Simulation summary

formula	symmetry	observed	method	result
rocksalt BaSe	#225	volume 35.94 Å³/atom (diffraction)	DFT-HSE06	volume 37 Å³/atom
Zn4Si2O7(OH)2·H2O	Imm2	-	r²SCAN0	theoretical least direct gap 6.59 eV